Computed values

| Formula | Case | Theory | Computed band gap [eV] | measured |
|---|---|---|---|---|
| stannite CZGSe | uniaxial strain ε = -3.6% along [100] | PBEsol0 | 1.5 | unstrained Cu2ZnGeSe4 (I-4): band gap = 1.38 eV (powder, diffuse reflectance) |